MACE-MPA-0 (machine-learned potential) gives Cu1 La2 Li1 O2 Te2 (P4̄m2) (remark: without LO-TO splitting) an ω_max(Γ) of 424 1/cm. r²SCAN+D3(BJ) gives Br1 Cl1 Lu1 Sc1 Se2 (Pmm2) (remark: doubtful) a me* of 1.46 m_0. DFT-PBEsol gives Cd1 Li1 Na1 O2 (C2/m) (remark: doubtful) a static εr of 11.6. DFT-PBEsol predicts that Sr2FeO3 (Immm) has a formation energy of -2.29 eV atom⁻¹. DFT-PBEsol predicts that Ba2Ge (Fm-3m) has an isotropic shear modulus μ (Hill approximation) of 10.27 GPa, a Young's modulus (Voigt–Reuss–Hill average) of 26.80 GPa, an elastic modulus C11 of 46.87 GPa, an elastic modulus C12 of 10.94 GPa, an elastic modulus C44 of 6.93 GPa and a maximum phonon frequency at Γ (simulation cell) of 126.5 1/cm. DFT-PBEsol gives Fe9SnSi2 (Immm) a bulk modulus K of 219 GPa. r²SCAN+D3(BJ)-ATM predicts that Au1 C4 N4 Rb3 (R3c) has a calculated bandgap of 4.68 eV. DFT-PBEsol predicts that Cl6 In1 Li2 Na1 (R3) has a V/N of 21.7 Å^3/atom. DFT-PBEsol gives P1 S2 Sc1 Se2 (C2) a S-wave velocity of the polycrystalline material of 2.101 km/s and a θD^el of 241.7 K. HSEsol predicts that Hg1 Mg2 O6 Zn3 (P3m1) has a V/N of 12.3 Å^3/atom. WC gives PtS (P42/mmc) (at 6 GPa) a calculated lowest direct bandgap of 0.476 eV. Experiment gives PtS (P42/mmc) at ambient pressure a band gap of 1.4 eV (powder, diffuse reflectance). DFT-HSE06 gives tetradymite Bi₂Te₂S a calculated lowest direct bandgap of 0.743 eV. In experiments on it, the band gap is 0.22 eV (polycrystal, from the Seebeck coefficient against temperature). DFT-HSE06 gives Ba1 Ni1 O2 (Cmcm) a distance from nickel to the furthest atom in its first coordination sphere of 1.874 Å. PET-OMat-S (machine-learned potential) predicts that Ta3NbPt (Cm) has a V/N of 17.7 Å^3/atom. HISS+SOC predicts that S3 Sb6 Se2 Te4 (Cm) (P = 1.5 GPa) has a calculated bandgap of 0.16 eV. B3LYP predicts that C1 N2 O2 Y2 (P3̄m1) has a calculated lowest direct bandgap of 5.559 eV.